Q: What does LDA give for AgLaO2 (R-3m)?
A: The conduction-band effective mass is 0.61 mₑ.

Q: What does r2SCAN give for Nb7TaC4N4 (C2) ((001) in-plane biaxial strain of +0.8%)?
A: The unit-cell parameter a is 8.357 angstrom, the b is 10.49 angstrom, the unit-cell parameter c is 5.730 angstrom, the ρ is 8.602 g/cc, the average nearest-neighbor distance is 2.232 angstrom and the minimum first-shell distance around Ta is 2.230 angstrom.

Task: estimate the PBEsol result for MnCoAs (Pmm2).
Answer: ΔEf -0.2 eV per atom

Q: What does LDA give for BiSbS2I2 (Pmn2_1) (+1.5% uniaxial deformation along [100])?
A: The strain-induced change in total energy is 0.874 meV per atom and the σ (uniaxial, tension positive) is 0.665 GPa.

Q: What does PBE give for Hg3Pd7HfCa (Pm) (at the lattice parameters of CaHfCu7Hg3)?
A: The density of states within about 0.4 eV of the Fermi energy is 0.377 states/eV per atom.

In the lab, unstrained Na2GeO3 (Cmc21) shows a volume of 13.78 Å³/atom (diffraction).
Task: estimate the PBEsol result for Na2GeO3 (Cmc2_1) ((001) in-plane biaxial strain of -1.5%).
Answer: volume per atom 14 A^3/atom

Q: What does PBE give for Sn2GeSi3N8 (Pm) (-3% biaxial strain in (010), no Poisson relaxation)?
A: The conduction-band effective mass is 0.34 mₑ.

Q: What does PBE give for a sheet of Zr2Se3S (+1.5% biaxial strain in its plane)?
A: The electron affinity is 5.2 eV.

Q: What does PBEsol give for Al3InSc2N6 (Cm)?
A: The volume per atom is 10 A^3/atom.

Task: estimate the PBE+D3(BJ) result for VTiS4 (P-3m1) ((0001) in-plane biaxial strain of -0.8%).
Answer: magnetization M 0.1 μB per atom

Q: What does SevenNet-l3i5 (machine-learned potential) give for Sn6CuAu5 (P-3m1)?
A: The volume per atom is 23 A^3/atom.

Q: What does PBEsol give for a two-dimensional (2D) nanosheet of WSe2?
A: The calculated direct band gap is 1.688 eV.